{"formula": "Al₂C", "sg": "P6₃/mmc, No. 194", "xc": "GGA-PBEsol", "volume [Å³ per atom]": 13.1}
{"formula": "In₄GaAs₅", "sg": "Imm2, No. 44", "case": "-3% uniaxial strain along [100]", "xc": "r²SCAN", "volume [Å³ per atom]": 26.9}
{"formula": "SrYAgS₂Se", "sg": "Cmcm, No. 63", "xc": "CAM-B3LYP", "volume [Å³ per atom]": 25.1}
{"formula": "alpha-stannous sulfide", "case": "at 3 GPa", "lab value": "SnS (Pnma) at ambient pressure: volume 24.54 Å³/atom (diffraction)", "xc": "r²SCAN", "volume [Å³ per atom]": 23.3}